Calculated properties

We ran DFT (LDA) on ZnO [F-43m] and found that its volume is 11.5 Å3/atom. As measured, ZnO (P63mc) has a volume of 11.90 Å³/atom (298 K, diffraction).

When HfSTe [#164] is calculated with rev-vdW-DF2, the volume is 25.9 Å3/atom.

We ran PBE+rVV10L on PbSi<sub>4</sub>CGe<sub>4</sub> [#160] (external pressure of 4 GPa) and found that its volume is 19.7 Å3/atom.

We ran rev-vdW-DF2 on L12 NiPt3 [Pm-3m] and found that its volume is 14.3 Å3/atom.

We ran DFT-PBE on SiO2 [I41/amd] and found that its volume is 8.8 Å3/atom. In experiments on SiO2 (P3221), the volume is 12.58 Å³/atom (298 K, diffraction).

When osbornite (TiN) ([001] axis strained uniaxially by +1.6%) is calculated with GFN1-xTB (tight binding), the volume is 9.2 Å3/atom. Experiment gives unstrained TiN (Fm-3m) a volume of 9.49 Å³/atom (diffraction).

We ran PBE+D3 on BiSb<sub>3</sub>Se<sub>3</sub>Te<sub>3</sub> [#160] ([100] axis strained uniaxially by -0.8%) and found that its volume is 30.6 Å3/atom.

When FeBaCO<sub>2</sub> [#123] is calculated with rev-vdW-DF2, the volume is 12.7 Å3/atom.

We ran DFT (r2SCAN) on HfVN2 [P4/mmm] (remark: not the ground state; doubtful) and found that its volume is 10.6 Å3/atom.

When ordered Hf<sub>0.5</sub>Zr<sub>0.5</sub>S<sub>2</sub> [#164] is calculated with SevenNet-0+D3(BJ) (machine-learned potential), the volume is 21.6 Å3/atom.

We ran SevenNet-l3i5 (machine-learned potential) on Zr<sub>2</sub>SrBaO<sub>6</sub> [#38] and found that its volume is 15.1 Å3/atom.

When BiRbO<sub>3</sub> [#221] is calculated with DFT-PBEsol, the volume is 15.5 Å3/atom.

We ran DFT-PBE on GeSi<sub>5</sub> [#10] and found that its volume is 20.9 Å3/atom.

We ran DFT-PBE on GeSi<sub>2</sub>N<sub>4</sub> [#6] and found that its volume is 11.4 Å3/atom.

When CuLaSTe [#14] is calculated with CHGNet 0.3.0 (machine-learned potential), the volume is 23.9 Å3/atom. In experiments on CuLaSTe (P21/c), the volume is 23.46 Å³/atom (153 K, diffraction).

We ran DFT-PBE on Co<sub>2</sub>Tb<sub>3</sub>Si<sub>3</sub> [#63] and found that its volume is 18.4 Å3/atom.

When sinoite (Si<sub>2</sub>N<sub>2</sub>O) is calculated with PBE+D3(BJ), the volume is 11.7 Å3/atom. Measurements on it find a volume of 11.76 Å³/atom (diffraction).

When Si<sub>7</sub>Ge<sub>3</sub>Sn<sub>4</sub> [#160] is calculated with DFT-PBEsol, the volume is 24.3 Å3/atom.

We ran rigid-ion Morse (force field) on SnSiO4 [P2] (-2% uniaxial strain along [010]) and found that its volume is 14.5 Å3/atom.

We ran DFT (r2SCAN) on Fe<sub>2</sub>Se<sub>3</sub>O<sub>9</sub> [#176] ([0001] axis strained uniaxially by +3%) (remark: not the ground state) and found that its volume is 14.4 Å3/atom. In the lab, unstrained Fe2Se3O9 (P63/m) shows a volume of 14.04 Å³/atom (293 K, diffraction).

We ran PET-OMat-S (machine-learned potential) on YNaO<sub>2</sub> [#166] and found that its volume is 14.1 Å3/atom. Experimentally, YNaO2 (C2/c) has a volume of 13.62 Å³/atom (diffraction).

When In2GaAlN4 [C2] is calculated with PET-OMat-S (machine-learned potential), the volume is 13.4 Å3/atom.

When Ag3Cu5O4 [Cm] (-1.5% biaxial strain in the (001) plane) is calculated with DFT-PBEsol, the volume is 14.0 Å3/atom.

When SnGaY [#189] is calculated with DFT-PBEsol, the volume is 22.5 Å3/atom.

We ran PBE+D3(BJ) on MoWSn<sub>2</sub>S<sub>8</sub> [#25] ([100] axis strained uniaxially by +3%) and found that its volume is 19.9 Å3/atom.

We ran DFT-PBEsol on LiAgS2 [Pnnm] (+0.75% uniaxial strain along [001]) and found that its volume is 18.0 Å3/atom.

We ran DFT-PBE on orthorhombic Ni<sub>2</sub>Ge ((100) in-plane biaxial strain of -1%) and found that its volume is 12.0 Å3/atom.

We ran PBE+D3(BJ) on rocksalt NaBr [#225] and found that its volume is 25.6 Å3/atom. In experiments on NaBr (Fm-3m), the volume is 26.65 Å³/atom (305 K, diffraction).

We ran DFT-PBEsol on Au4Cl3Br [P4/mmm] and found that its volume is 19.1 Å3/atom.

When NbBiPb<sub>2</sub>O<sub>6</sub> [#25] is calculated with DFT (LDA), the volume is 16.1 Å3/atom.

When W<sub>3</sub>Ta<sub>2</sub>Ge<sub>2</sub>Si<sub>8</sub> [#42] ((001) in-plane biaxial strain of +1%) is calculated with DFT-PBEsol, the volume is 14.3 Å3/atom.

We ran SevenNet-l3i5 (machine-learned potential) on C15 CaAl2 [Fd-3m] and found that its volume is 21.5 Å3/atom. Experiment gives it a volume of 21.49 Å³/atom (diffraction).